Calculations on rhombohedral MoSeS(10-17) surface in #160 with r2SCAN+D4 (remark: may be polar) yield a surface energy of 0.75 J/m2.

Calculations on Na2CuP in Cmcm with r2SCAN meta-GGA yield a density of 3.02 g/cm³, an energy above competing phases of -38 meV/atom and a cohesive energy of 2.84 eV/atom.

With r2SCAN+rVV10, we obtain for monoclinic CsRbSnS₃ in #12 a volume of 33.8 Å³/atom.

Measurements on NaSbS2 (alloy, Fm-3m) find a smallest direct gap of 2.0 eV (film, optical absorption). With HSE06 hybrid DFT, we obtain for monoclinic NaSbS₂ in #12 a calculated least direct gap of 0.77 eV.

With r2SCAN+rVV10, we obtain for rhombohedral GaS in #166 a lattice thermal conductivity in its best direction at 300 K by the Boltzmann equation in r2SCAN of 33.34 W/(m K).

Calculations on orthorhombic Li₂Pr₂Ge₃ in #63 with r2SCAN meta-GGA yield a formation energy of -0.79 eV/atom.

With r2SCAN meta-GGA, we obtain for hexagonal V₂AlB₆(11-21) surface in #191 a surface energy of 2.16 J/m2.

With r2SCAN+rVV10, we obtain for Na2SiO3 in Cmc21 a magnetic moment of 0.00 μB/atom.

With r2SCANh, we obtain for ErBO3 in C2/c (remark: 4f moments left out) a magnetic moment of 0.00 μB/atom.

Calculations on cubic Mg₃CdTe₄ in #215 with r2SCAN+rVV10 yield a magnetic moment of 0.00 μB/atom.

Calculations on trigonal Ti₆C₅(0001) surface in #164 with r2SCAN meta-GGA yield a work function of 3.58 eV.

Calculations on orthorhombic BaLa₂O₄ in #62 with strained cells' stresses (r2SCAN) yield a longitudinal modulus, as AMSET was given it of 144 GPa.

With HSE06+D3, we obtain for rhombohedral HfCl₂ in #160 a formation energy of -1.79 eV/atom.

Calculations on Hf3ZrO8 in I-42m with HSE06 hybrid DFT yield a magnetic moment of 0.00 μB/atom.

Calculations on monoclinic Ca₂PdGa₃ in #8 with r2SCAN, with independent particles yield a film's extinction coefficient k at 248 nm of 2.01 and a film's refractive index n at 248 nm of 1.35.

Calculations on trigonal Ba₂AlV₂F₁₁ in #145 with HSE06, on the structure from r2SCAN+U, of the electrons alone, at long wavelengths yield a birefringence of 0.006 and a refractive index of 1.519.

Calculations on tetragonal Sr₂NiMoO₆(100) surface in #87 with r2SCAN+U yield a surface energy of 1.10 J/m2.

Calculations on orthorhombic PtSnS in #29 with r2SCAN meta-GGA yield a calculated band gap of 0.75 eV.

Measurements on Sr2Sc2(B2O5)(BO3)2 (P-1) find a volume of 11.60 Å³/atom (diffraction). Calculations on triclinic Sr₂Sc₂(B₂O₅)(BO₃)₂ in #2 with r2SCAN+rVV10 yield a volume of 11.5 Å³/atom.

With phonons at Γ and the response to a field (r2SCAN+rVV10), we obtain for tetragonal Li₂ZnGeTe₄ in #82 a static permittivity, as AMSET was given it of 9.2 and a polar phonon's effective energy of 25 meV.

Measurements on SrWO4 (I41/a) find a density of 6.354 g/cm³ (scheelite). With HSE06 hybrid DFT, we obtain for scheelite SrWO₄ a calculated least direct gap of 6.18 eV, a density of 6.27 g/cm³ and an energy above competing phases of -134 meV/atom.

With r2SCAN meta-GGA, we obtain for monoclinic Li₃Zn₃Ti₆O₁₆(001) surface in #4 a surface energy of 0.96 J/m2.

Calculations on MgGeO₃ ilmenite(10-17) surface with r2SCAN+U yield a surface energy of 1.31 J/m2.

With Boltzmann equation in the hybrid HSE06, with Hg's mass set to 112.4, we obtain for rhombohedral HgGa₄As₄Se in #160 (temperature: 300, mass of: Hg, mass: 112.4) a mean lattice thermal conductivity at 300 K by the Boltzmann equation in HSE06, with one element's mass changed of 6.23 W/(m K), a lattice thermal conductivity in its best direction at 300 K by the Boltzmann equation in HSE06, with one element's mass changed of 7.95 W/(m K), a lattice thermal conductivity in its worst direction at 300 K by the Boltzmann equation in HSE06, with one element's mass changed of 2.80 W/(m K), a ratio of the best direction's lattice thermal conductivity to the worst's at 300 K by the Boltzmann equation in HSE06, with one element's mass changed of 2.84, a mean lattice thermal conductivity with one isotope of each element at 300 K by the Boltzmann equation in HSE06, with one element's mass changed of 6.32 W/(m K) and a mean width of the phonons, as a share of their frequency, at 300 K by the Boltzmann equation in HSE06, with one element's mass changed of 1.50 %.